DFT results

Na2BaMgP2O8 (P-3), under biaxial strain of -2.25% in the (0001) plane by PBE -> lattice parameter a 5.232 Å, c-axis length 7.192 Å, volumetric mass density 3.872 g cm⁻³, nearest-neighbor distance averaged over all atoms 1.788 Å, distance from oxygen to the closest atom in its first coordination shell 1.539 Å, largest O–ligand distance in the first coordination shell 1.554 Å; vs measured: unstrained Na2BaMgP2O8 (P-3): a = 5.304, c = 6.992 Å (diffraction)
TaMoSSe3 (P3m1) by PBE (remark: doubtful: it includes the strain energy of another functional's geometry) -> heat of formation -0.77 eV per atom